Cu₄In₃Bi in Pmm2
functional: PBEsol
electronic density of states near the Fermi level (within about 0.4 eV): 0.373 states/eV per atom

CaV₂In₄ in I4/mmm
functional: r2SCAN+rVV10
remark: not the ground state
electronic density of states near the Fermi level (within about 0.2 eV): 0.648 states/eV per atom
spin polarisation of the electronic states near the Fermi level: -7.60 %
largest on-site spin moment: 2.292 μ_B

InGa2Al3N6 in P3m1
functional: HSE06
calculated min. direct gap: 2.589 eV

VNi in I4₁/amd
functional: r2SCAN+rVV10
net spin moment: 0.77 μB/atom

NbSe in P6₃/mmc
functional: PBEsol
elastic modulus C13: 138.9 GPa
elastic modulus C33: 298.4 GPa
elastic modulus C44: 155.9 GPa
polycrystalline Poisson's ratio ν (Hill average): 0.282
aggregate compressional wave velocity V_P: 5.811 km s⁻¹
shear sound speed (polycrystalline): 3.204 km s⁻¹

CaNi₃SiGe₃O₁₂ in R3̄
functional: PBEsol+DMFT
calculated energy band gap: 3.85 eV

rocksalt InN in Fm3̄m
functional: PBEsol
volume per atom: 12.5 Å³/atom
measured: InN (P63mc): volume 15.39 Å³/atom (diffraction)

Ti₃TaMn₄ in C2/m
functional: PBEsol
volume per atom: 13.0 Å³/atom

Rh₈Ge in I4/mmm, ε_biax = +3% in the (110) plane, all other strains zero
functional: HSE06
electronic density of states near the Fermi level (within about 0.2 eV): 1.073 states/eV per atom

PbGe₃Si₁₄C₂ in Pm, ε_biax = +2% in the (100) plane, all other strains zero
functional: N12
strain energy per atom: 10.60 meV atom⁻¹
average in-plane stress (tensile positive): 4.463 GPa

Mg₃Hg₂SeTe₄ in R3m, ε_biax = +2% in the (0001) plane
functional: MACE-MPA-0+D3(BJ) (machine-learned potential)
strain energy per atom: 5.908 meV atom⁻¹
average in-plane stress (tensile positive): 1.408 GPa

Zr₂VCu₃ in P4/mmm
functional: PBEsol
elastic modulus C33: 175.4 GPa
elastic modulus C44: 52.19 GPa
polycrystalline Poisson's ratio ν (Hill average): 0.406

LaPd5Al4 in P4/mmm
functional: HSE06
calculated energy band gap: 0.00 eV

Cd₇STe₆ in R3m, ε_biax = +0.5% in the (0001) plane
functional: PET-OMAD-S (machine-learned potential)
volume per atom: 33.0 Å³/atom

CoPSiO in Pmc2₁
functional: PBEsol+DMFT
largest long-lived d-shell local moment in the paramagnetic state: 1.494 μ_B
maximum instantaneous local moment of a d shell: 1.754 μ_B

Nb₂PdPtGe₂ in Pmc2₁
functional: SG4
volume per atom: 15.6 Å³/atom

LaRuIrAsP in C222
functional: PET-OMat-S (machine-learned potential)
volume per atom: 18.9 Å³/atom

NbW₇ in P4/mmm, pressurized to 12 GPa
functional: HISS+SOC
electronic density of states near the Fermi level (within about 0.2 eV): 0.229 states/eV per atom

Ta₂Si₃ in C2/m, keeping the Ta₂Al₃ lattice
functional: PBEsol
electronic density of states near the Fermi level (within about 0.2 eV): 0.350 states/eV per atom

Ge10SiC in Cm
functional: r2SCAN
electronic density of states near the Fermi level (within about 0.4 eV): 0.081 states/eV per atom

Mg₄Pt₃Zn in P4/mmm
functional: PET-OMat-S (machine-learned potential)
G_VRH: 42.90 GPa
E_VRH: 112.8 GPa
elastic modulus C11: 159.6 GPa
elastic modulus C12: 59.81 GPa
elastic modulus C13: 90.35 GPa
elastic modulus C33: 115.3 GPa

K₂PbBr₆ in I4/m
functional: PBEsol+D3
E_form: -1.48 eV per atom

Cu₅Fe in Cmmm
functional: HSE06
electronic density of states near the Fermi level (within about 0.2 eV): 0.259 states/eV per atom
spin polarisation of the electronic states near the Fermi level: -10.57 %
largest on-site spin moment: 3.494 μ_B

Y6ScGaN8 in P2/m, +3% biaxial strain in the (001) plane
functional: MACE-MPA-0 (machine-learned potential)
strain energy per atom: 25.14 meV atom⁻¹
average in-plane stress (tensile positive): 9.174 GPa